Calculated properties

PBE0 run on α-beryllium hydride finished: G_iso = 25.8 GPa, Young's modulus (isotropic average) = 57.6 GPa, isotropic transverse contraction ratio = 0.117, elastic stiffness coefficient c11 = 46.3 GPa, elastic stiffness coefficient c12 = 0.3 GPa, elastic stiffness coefficient c13 = 1.9 GPa
SCAN run on corundum-type vanadium sesquioxide (space group R-3c, #167) finished: G_iso = 101 GPa, Young's modulus (isotropic average) = 262 GPa, isotropic transverse contraction ratio = 0.299, elastic stiffness coefficient c11 = 333 GPa, elastic stiffness coefficient c12 = 139 GPa, elastic stiffness coefficient c13 = 166 GPa [measured: shear modulus = 81.2 GPa (α-Al2O3 type (trigonal), single crystal, 298 K, Hill average, ultrasonic pulse), Poisson's ratio = 0.294 (α-Al2O3 type (trigonal), single crystal, 298 K, Hill average, ultrasonic pulse), C11 = 216 GPa (trigonal, single crystal, 293 K, ultrasonic), C12 = 71 GPa (trigonal, single crystal, 293 K, ultrasonic), C13 = 150 GPa (high-temperature metallic phase, 273 K)]
BEEF-vdW run on hexagonal cesium manganese bromide (CsMnBr3) (space group P63/mmc, #194) finished: G_iso = 5.51 GPa, Young's modulus (isotropic average) = 14.4 GPa, isotropic transverse contraction ratio = 0.308, elastic stiffness coefficient c11 = 21.6 GPa, elastic stiffness coefficient c12 = 8.0 GPa, elastic stiffness coefficient c13 = 5.0 GPa
GGA-PBE run on cubic yttrium oxide finished: G_iso = 62.6 GPa, Young's modulus (isotropic average) = 163 GPa, isotropic transverse contraction ratio = 0.303, elastic stiffness coefficient c11 = 209 GPa, elastic stiffness coefficient c12 = 102 GPa, elastic stiffness coefficient c13 = 102 GPa [measured: shear modulus = 67 GPa, Young's modulus = 171.5 GPa, Poisson's ratio = 0.3 (polycrystal, 99.99% dense, ultrasonic pulse-echo), C11 = 233 GPa (cubic, single crystal, 298 K), C12 = 112.4 GPa (single crystal, 295 K, Brillouin spectroscopy)]